PBEsol predicts that ferruccite (NaBF4) has a lattice constant a of 6.863 Å, a lattice constant b of 6.193 Å, a lattice constant c of 6.868 Å, a density of 2.498 g/cm³ and a mean distance to the nearest neighbour of 1.558 Å. As measured, it has a = 6.842, b = 6.272, c = 6.795 Å (293 K, synchrotron powder XRD, on the paper's own axes) and a density of 2.47 g/cm³ (orthorhombic, 293 K).